Compound  Symmetry  System  experiment  Method  Remark  Result
Na2PdH4  I4/mmm  Fe dopant on a Pd site (Fe_Pd), 1 in 4  -  GW (G0W0 from HSE06)  -  calculated largest energy gap near the Fermi level 1.917 eV; calculated HOMO-LUMO energy gap ΔEHL 1.917 eV
CsHgAlF6  P312  -  -  revM06  -  calculated largest energy gap near the Fermi level 7.543 eV; calculated HOMO-LUMO energy gap ΔEHL 7.543 eV
In2Al4P5Sb  P3m1  -  -  DSH  -  calculated largest energy gap near the Fermi level 1.120 eV; calculated HOMO-LUMO energy gap ΔEHL 1.120 eV
K2NaGaI4  P2/m  Se dopant on an I site (Se_I) (next to 2 Ga, 3 K and 1 Na), 12.5% Se  -  ωB97X  doubtful  calculated largest energy gap near the Fermi level 4.838 eV
Al6PAsSb4  P1  neutral P interstitial, 48-atom cell  -  DFT (PBEsol)  -  calculated largest energy gap near the Fermi level 0.248 eV; calculated HOMO-LUMO energy gap ΔEHL 0.248 eV
Li2In2SiS6  Cc  -  band gap 3.61 eV (powder)  DD-RSH-CAM  -  calculated largest energy gap near the Fermi level 4.019 eV; calculated HOMO-LUMO energy gap ΔEHL 4.019 eV
K6O2ClBr  Cmmm  neutral Li at an interstitial site (Li_i), 30-atom cell  -  HSE06 hybrid DFT  -  calculated largest energy gap near the Fermi level 1.948 eV; calculated HOMO-LUMO energy gap ΔEHL 0.000 eV
baddeleyite-type TiO2  P21/c  As substituting for Ti, 25% As  undoped TiO2 (phase not stated): band gap 3.1 eV (approximate)  DFT (PBEsol)  -  calculated largest energy gap near the Fermi level 1.479 eV; calculated HOMO-LUMO energy gap ΔEHL 0.000 eV
GdInO3  Pnma  neutral Gd vacancy, 40-atom cell  -  LC-ωPBE  doubtful  calculated largest energy gap near the Fermi level 5.382 eV; calculated HOMO-LUMO energy gap ΔEHL 5.382 eV; maximum atom-resolved spin moment 6.910 μ_B
SnSi5N8  Pm  neutral Si vacancy (site 2 of 5), 28-atom cell  -  GW (G0W0 from r2SCAN)  -  calculated largest energy gap near the Fermi level 3.299 eV; calculated HOMO-LUMO energy gap ΔEHL 3.299 eV
K2N2O5  P1  neutral vacancy on the O sublattice (V_O) (site 5 of 5), 54-atom cell  -  HSE06 hybrid DFT  doubtful  calculated largest energy gap near the Fermi level 2.321 eV
AlB2P3  P3m1  -  -  HSE06 hybrid DFT  -  calculated largest energy gap near the Fermi level 0.715 eV; calculated HOMO-LUMO energy gap ΔEHL 0.715 eV